compound; space group; case; lab value; functional; calculated band gap [eV]
zirconium titanium oxide ZrTiO₄; No. 13; (001) surface, t_film = 7.6 Å; bulk ZrTiO4 (alloy, Pbcn): band gap 3.65 eV (diffuse reflectance at room temperature); WC; 2.41
PbGeBi₂Te₅; No. 1; -; -; DFT (LDA); 0.29